Simulation summary

Q: What does rev-vdW-DF2 give for trigonal InGa₇Se₅S₃ in #156 (at 3 GPa)?
A: The calculated band gap is 0.79 eV.

Task: estimate the PBEsol result for Fe2Co4AlIn in P4/nmm.
Answer: volume 11.9 Å³/atom

Task: estimate the optPBE-vdW result for trigonal Pb₂CdHgSe₄ in #156 (remark: doubtful: it includes the strain energy of another functional's geometry).
Answer: formation energy -0.36 eV/atom

Q: What does SG4 give for trigonal Ni₉AuSn₂ in #164?
A: The calculated band gap is 0.00 eV.

Task: estimate the PBEsol result for rhombohedral PtNi₂Al₄ in #166.
Answer: density of states within about 0.2 eV of the Fermi level 0.414 states/eV per atom

Task: estimate the GAM result for TiZr2C2 in Immm.
Answer: density of states within about 0.2 eV of the Fermi level 0.536 states/eV per atom

Task: estimate the PET-OMat-S (machine-learned potential) result for tetragonal CaCoFeGe₂ in #119.
Answer: bulk modulus 90 GPa

Q: What does rev-vdW-DF2 give for monoclinic ZrSe₃ in #11 (+1.6% uniaxial strain along [001])?
A: The volume is 24.1 Å³/atom.
In the lab, unstrained ZrSe3 (P21/m) shows a volume of 23.74 Å³/atom (diffraction).

Q: What does PBEsol give for Na4HgP2 in R-3m (-1.5% uniaxial strain along [0001]) (remark: without LO-TO splitting)?
A: The highest zone-center phonon is 349 cm-1.
Experiment gives unstrained Na4HgP2 (R-3m) a highest zone-centre phonon of 350 cm⁻¹ (powder, far-infrared absorption).

Q: What does AM05 give for cubic Ta₂MoOs in #225 (+3% biaxial strain in the (111) plane)?
A: The density of states within about 0.2 eV of the Fermi level is 0.266 states/eV per atom and the mean Fermi velocity is 4.585 10⁵ m/s.

Q: What does r2SCAN give for orthorhombic Ag₂CdGeSeTe₃ in #40?
A: The density is 5.820 g/cm³, the mean distance to the nearest neighbour is 2.603 Å, the lattice constant a is 8.910 Å, the lattice constant b is 8.776 Å and the lattice constant c is 12.59 Å.

Q: What does AM05 give for CuAlTe2 in R3m?
A: The calculated band gap is 0.00 eV.
Measurements on CuAlTe2 (I-42d) find a band gap of 2.06 eV (approximate).

Task: estimate the PBEsol result for trigonal Ir₂CoPdSi₂ in #156 (-1% biaxial strain in the (0001) plane).
Answer: volume 12.8 Å³/atom

Q: What does PET-MAD-S 1.6 (machine-learned potential) give for tetragonal CdSn₄Te₅ in #139?
A: The elastic constant C44 is 11.28 GPa, the Poisson's ratio (Hill average) is 0.278, the longitudinal speed of sound in a polycrystal is 3.203 km/s, the transverse speed of sound in a polycrystal is 1.777 km/s and the elastic Debye temperature is 186.3 K.

Task: estimate the r2SCAN result for hexagonal VNi₃ in #194.
Answer: volume 10.9 Å³/atom
In the lab, VNi3 (I4/mmm) shows a volume of 11.14 Å³/atom (diffraction).

Q: What does GW (G0W0 from PBEsol) give for rutile-type ZrO2 in P42/mnm?
A: The calculated smallest direct gap is 5.293 eV.
In experiments on ZrO2 (monoclinic, P21/c), the smallest direct gap is 5.3 eV (electron energy loss spectroscopy).

Task: estimate the HSE06 result for cubic TaNiCo₄ in #216 (remark: doubtful: the run may have ended in a false, metastable or unconverged electronic or spin state).
Answer: volume 12.3 Å³/atom

Q: What does LDA give for cubic Cs₂KRhF₆ in #225?
A: The volume is 17.1 Å³/atom.

Task: estimate the r2SCAN result for orthorhombic HfBi₂Sb in #36.
Answer: formation energy -0.14 eV/atom

Task: estimate the HSE06@PBE result for KHgTe in C2/m.
Answer: calculated band gap 0.91 eV

Task: estimate the r2SCAN+D4 result for hexagonal SbSeBr in #186.
Answer: formation energy -0.54 eV/atom

Q: What does r2SCAN give for cubic Sc₃Ga in #221?
A: The bulk modulus is 66 GPa.

Q: What does LDA give for a two-dimensional crystal of OsReO₆ (+3.2% biaxial strain in its plane)?
A: The calculated band gap is 0.00 eV.

Q: What does r2SCAN+rVV10 give for V3Pb in Cmcm?
A: The volume is 15.8 Å³/atom.
As measured, V3Pb (Pm-3n) has a volume of 15.04 Å³/atom (diffraction).